How well do first-principles methods describe β-NiAl?

Formation energy: calculated: PBE+D3 -0.692 eV/atom; DFT (PBE) -0.657 eV/atom; r2SCAN0 -0.675 eV/atom; MS2 -0.624 eV/atom; hybrid DFT (HSE06) -0.718 eV/atom; B3LYP -0.746 eV/atom; r2SCAN+D4 -0.688 eV/atom; PET-OMat (a learned potential that was trained on PBE), at its own relaxed structure and not DFT's -0.655 eV/atom; DFT (r2SCAN) -0.676 eV/atom; BLYP -0.64 eV/atom; DFT (PBEsol) -0.675 eV/atom; r2SCAN-L -0.644 eV/atom; HSEsol -0.756 eV/atom; DFT (LDA) -0.705 eV/atom | measured: -118 kJ/mol, or -0.611 eV/atom (formation enthalpy, β′, 298 K); -28.3 kcal/mol, or -0.614 eV/atom (formation enthalpy, CsCl type, 298 K); -133 kJ/mol, or -0.687 eV per atom (formation enthalpy, give or take 0.018, at room temperature, by solution calorimetry)
Band gap: calculated: rVV10+SOC 0.00 eV; AM05+SOC 0.00 eV; DFT (PBEsol) 0.00 eV; PBE+D2 0.00 eV; WC 0.00 eV; LDA+SOC 0.00 eV; MVS 0.00 eV; HSE03 0.00 eV; vdW-DF-cx 0.00 eV; vdW-DF 0.00 eV; GAM 0.00 eV; DFT (r2SCAN) 0.00 eV; DFT (PBE) 0.00 eV; BLYP 0.00 eV | measured: 0 eV (CsCl structure, metallic, no gap)
Volume: calculated: revTPSS 11.7 Å³/atom; DFT (PBE) 12.11 Å³/atom; vdW-DF-C09 11.9 Å³/atom; DFT (LDA) 11.38 Å³/atom; CHGNet 0.3.0 (machine-learned potential) 12.02 Å³/atom; rev-vdW-DF2 11.93 Å³/atom; MS-PBEl 11.84 Å³/atom; MACE-MPA-0 (machine-learned potential) 12 Å³/atom; BEEF-vdW 12.18 Å³/atom; PBE0 11.76 Å³/atom; B3LYP 12.08 Å³/atom; DFT (r2SCAN) 11.72 Å³/atom; mBEEF 11.62 Å³/atom; vdW-DF 12.66 Å³/atom | measured: 11.96 Å³/atom (diffraction)
Melting point: calculated: PET-OMat, by thermodynamic integration, by a universal potential 1874 K; DFT (r2SCAN) 2062 K | measured: 1911 K; 1955 K (differential thermal analysis); 1912 K
C44: calculated: hybrid DFT (HSE06) 120 GPa; revPBE+D3 145 GPa; SevenNet-0 (machine-learned potential) 65.05 GPa; DFT (r2SCAN) 135 GPa; DFT (PBE) 117.7 GPa; PBE0 120 GPa; AM05 131.8 GPa; vdW-DF3-opt2 118 GPa; revTPSS 133 GPa; rev-vdW-DF2 117.6 GPa; DFT (PBEsol) 128.3 GPa; DFT (LDA) 134.3 GPa; MS2 129 GPa; OFR2 130 GPa | measured: 112 GPa (B2, single crystal, 298 K); 112.1 GPa (single crystal); 116.8 GPa (single crystal); 116 GPa
Density: calculated: DFT (LDA) 6.229 g/cm³; DFT (r2SCAN) 6.063 g/cm³; DFT (PBE) 5.876 g/cm³; DFT (PBEsol) 6.066 g/cm³; revTPSS 6.08 g/cm³ | measured: 5.86 g/cm³; 5.9 g/cm³ (298 K); 6.05 g/cm³